* wurtzite BeO: PBE+D3(BJ) cell volume per atom 7 Å3/atom [lab value: volume = 6.90 Å³/atom (diffraction)]
* cubic ZrN: RPBE average DOS within approximately ±0.2 eV of the Fermi level 0.346 states/eV per atom, average v_F 9.902 10⁵ m/s, free-carrier plasma energy averaged over all directions 8.603 eV, product of resistivity and electron mean free path, averaged over directions 6.772 10⁻¹⁶ Ω m² [lab value: ZrN (Fm-3m): plasma energy = 8.07 eV (at room temperature, by spectroscopic ellipsometry, on an epitaxial film)]
* gamma-CuBr [F-43m]: PBEsol bulk modulus K 54 GPa [lab value: bulk modulus = 38.7 GPa]
* Si2P2O [Cmc21]: WC hole effective mass (harmonic mean over directions) 0.691 m0
* Mo₂AsN [#187]: PBEsol+SOC cell volume per atom 13 Å3/atom
* AlGa₂PN₂ [#119]: PBEsol (remark: without LO-TO splitting) highest optical phonon frequency at Γ 622 cm⁻¹
* CaC₂ [#139], at 10 GPa: PBEsol lowest optical-branch frequency at the BZ center (negative for an imaginary mode) 310.8 cm⁻¹
* vacancy-ordered double perovskite Cs₂TeI₆, +1.6% biaxial strain in the (001) plane: PBEsol calculated smallest direct gap 1.503 eV